CdGa10O16 (space group R3m) / HSE06 / computed energy gap 3.62 eV
layered perovskite K2La2Ti3O10 / r2SCAN / E_form -3.32 eV atom⁻¹
Li2Mg3Ti6O16 (space group P21, No. 4) / an optimally tuned hybrid (PBE-based) / min. direct gap minus E_g (optimally tuned hybrid DFT) 0.05 eV / short-range HFX fraction α_SR (tuned) 21.9 % / spread of the Wannier function used for tuning 1.08 Å²
Bi4O4Se3 (100) (space group Amm2, No. 38) / r2SCAN (remark: perhaps lowered by a distortion) / surface energy σ 0.44 J m⁻²
crednerite (CuMnO2) / Boltzmann equation in the hybrid HSE06 (remark: without scattering by spins) / lattice thermal conductivity anisotropy ratio κ_max/κ_min at 300 K (BTE, HSE06) 3.43 / κ_L along the lowest-κ direction at 300 K (HSE06, BTE) 9.65 W/m·K / HSE06 lattice thermal conductivity κ_lat at 300 K, averaged over x, y and z 24.74 W/m·K
defect chalcopyrite cadmium aluminum selenide (space group I-4, No. 82) / PBEsol, with HSE06's band energies / acoustic-phonon contribution to the hole resistivity, to the nearest 5% 10 % / hole transport lifetime τ_tr 11 fs / μ_p ∥ c (uniaxial crystal) 15 cm2/V·s / hole mobility μ_h along the most favorable axis, calculated with full matrix elements 15 cm2/V·s / p-type Seebeck coefficient magnitude predicted by that model for 10¹⁸ carriers/cm³ 550 uV/K / hole density-of-states effective mass (HSE06 bands) 1.46 m0
tetragonal tantalum oxyphosphate / r2SCAN / crystal density 5.84 g/cm³ / energy above the convex hull of competing phases 20 meV per atom / energy of cohesion 6.44 eV atom⁻¹
Sc6Ni2Pd (space group Immm) / r2SCAN / cell volume per atom 19.2 Å^3/atom
BaCdSbF (space group P4/nmm, No. 129) / r2SCAN / lattice thermal conductivity along the most conductive direction at 300 K (BTE, r2SCAN) 2.46 W/m·K / r2SCAN isotope effect P = (κ_pure − κ_nat)/κ_nat on the lattice thermal conductivity at 300 K 0.28 %
Ho2S (space group Pnma, No. 62) / r2SCAN (remark: 4f moments left out) / maximum atomic magnetic moment μ_max 0.10 μ_B / saturation magnetization 0.00 T / Fermi-level spin polarization magnitude 0.00 %
Y2GaS (space group Cmcm, No. 63) / HSE06 / cell volume per atom 22.4 Å^3/atom
Cs2PdC2 (space group P-3m1) / r2SCAN / c-axis κ_lat at 300 K from first-principles Boltzmann transport (r²SCAN) 11.72 W/m·K / phonon mean free path at which the normalized cumulative κ_L reaches 0.5 (BTE with r2SCAN, T = 300 K) 14.7 nm / average LTC at 300 K excluding isotope scattering, from r2SCAN Boltzmann transport calculations 4.75 W/m·K / fractional four-phonon contribution to the inverse lifetime of heat-carrying phonons at 300 K from Boltzmann transport theory at the r2SCAN level 18.9 % / lattice thermal conductivity along the most conductive direction at 300 K (BTE, r2SCAN) 11.72 W/m·K
CaNdMgTaO6 (space group Pc) / HSE06 (remark: 4f levels left out) / computed minimum direct band gap 6.04 eV
ordered Mg0.5Hg0.5Ag (space group I-4m2, No. 119) / r2SCAN / modulus of rigidity 23 GPa / modulus of elasticity 63 GPa
pyrochlore samarium dititanate / HSE06 / cell volume per atom 12.1 Å^3/atom
CaPtSi3 (space group I4mm) / PBEsol / modulus of rigidity 46 GPa / modulus of elasticity 122 GPa
Cu2In2Se3S (space group C2), (20-1) surface / r²SCAN+rVV10 / surface energy σ 0.59 J m⁻²
magnesium niobate (space group Pnma, No. 62) / HSE06 / E_form -2.75 eV atom⁻¹; vs experiment: MgNb2O6 (Pbcn): formation enthalpy -2576 kJ/mol (powder, DSC heat of reaction of MgO with Nb2O5)
BaGdCl5 (111) (space group C2/c, No. 15) / r2SCAN (remark: perhaps lowered by a distortion) / surface energy σ 0.29 J m⁻²
LaPdSi2 (space group Cmcm, No. 63) / r2SCAN / clean-limit λ_L (r2SCAN, SOC-corrected where applicable) 53 nm / clean-limit coherence length (r2SCAN, with any SOC correction) 1098 nm / λ_ep⟨(ħω)²⟩ in r²SCAN, including any correction for spin–orbit coupling 224 meV² / logarithmically averaged phonon energy ħω_log 17.7 meV
BeZnSn2As4 (space group I-42m, No. 121) / first-order quasi-harmonic phonons in HSE06 (with r²SCAN's k-mesh correction) / V(300 K) from first-order QHA with HSE06 23.91 Å^3/atom / absolute ratio of negative- to positive-Grüneisen mode contributions to thermal expansion at 300 K (HSE06) 7 %
GeSe2 (space group R-3m) / r²SCAN+rVV10 / computed energy gap 0.00 eV; vs experiment: GeSe2 (P21/c): band gap 2.74 eV (at an unstated temperature)
CsCl-type ScAl / r2SCAN / 300 K resistivity of 8-nm-wide square nanowires from r2SCAN, corrected for spin-orbit interaction where applicable 38.2 uOhm cm / electron transport relaxation time τ_tr at 300 K (Drude model, r2SCAN, incl. any SOC correction) 25.0 fs / phonon-limited resistivity at 77 K from the Ziman formula (r2SCAN, including any spin-orbit correction) 1.93 uOhm cm / Drude plasma frequency from r2SCAN, SOC-corrected where applicable 3.66 eV / relative increase in electron-phonon resistivity with temperature at 300 K in r²SCAN (spin-orbit correction included, if any) 0.376 % per K / ratio of worst-direction to best-direction resistivity in r2SCAN, after any SOC correction 1.00
La2SnTe (space group R-3m, No. 166) / HSE06 / computed energy gap 0.00 eV